DFT-r2SCAN gives the (20-23) surface of α-Ti in P63/mmc a workfunction of 3.69 eV. In experiments on Ti (P63/mmc), the work function is 4.1 eV (photoelectric). r²SCAN+rVV10 gives ScCoSi in Pnma, orthorhombic a maximum on-site magnetic moment of 0.57 μ_B, a saturation magnetization of 0.00 T, a magnitude of the spin polarization at the Fermi level of 0.00 % and a ferromagnetic stabilization energy relative to the lowest competing magnetic order of -6 meV per magnetic atom. r²SCANh gives Sr<sub>2</sub>SiS<sub>4</sub> in P2<sub>1</sub>, monoclinic a calculated smallest direct gap of 4.33 eV, a calculated fundamental gap including spin–orbit effects of 4.14 eV, a mass density of 3.19 g/cm3 and an energy above the convex hull of competing phases of -62 meV/atom. In the lab, Sr2SiS4 (P21/m) shows an optical gap of 4.35 eV (roughly, the onset of absorption, at an unstated temperature, by diffuse reflectance, on a powder). In the lab, Sr2SiS4 (monoclinic P21/m) shows a band gap of 4.35 eV (powder, diffuse reflectance). In the lab, Sr2SiS4 (monoclinic, P21/m) shows a density of 3.23 g/cm³ (X-ray density). r²SCAN+DMFT at 600 K with no U on the anions gives Ti<sub>4</sub>CN<sub>3</sub> in R-3m, rhombohedral a DMFT optical spectral weight below 0.5 eV relative to band theory of 91 %, a DMFT-calculated visible light transmission (VLT) through a 10 nm layer of 61.8 %, a solar absorptivity of the planar metal surface from dynamical mean-field theory of 39 %, an α<sub>DMFT</sub>(λ = 633 nm) of 36.1 per μm, a R(633 nm) from DMFT of 43 % and a paramagnetic gap from the DMFT optics calculation of 0.0 eV. DFT-r2SCAN predicts that TiPt<sub>4</sub>Zn<sub>3</sub> in Pmma, orthorhombic has a shear modulus μ of 72 GPa and a Young's modulus (Y) of 194 GPa. DFT-r2SCAN gives AgCu2PSe4 in I-42m a net magnetic moment μ of 0.00 μB per atom. DFT-HSE06 gives Zn<sub>3</sub>Se<sub>2</sub>S in Cc, monoclinic a V/N of 22.0 Å³/atom. DFT-r2SCAN predicts that Cr<sub>3</sub>B<sub>4</sub> in Immm, orthorhombic has an orientationally averaged coefficient of linear thermal expansion α<sub>L</sub> at 300 K from fully quasiharmonic r²SCAN calculations of 6.1 ppm/°C and an absolute ratio of negative- to positive-Grüneisen mode contributions to thermal expansion at 300 K, calculated with r²SCAN of 0.00 %. Experiment gives it a linear thermal expansion coefficient of 11.8 10⁻⁶/K (300 to 1300 K).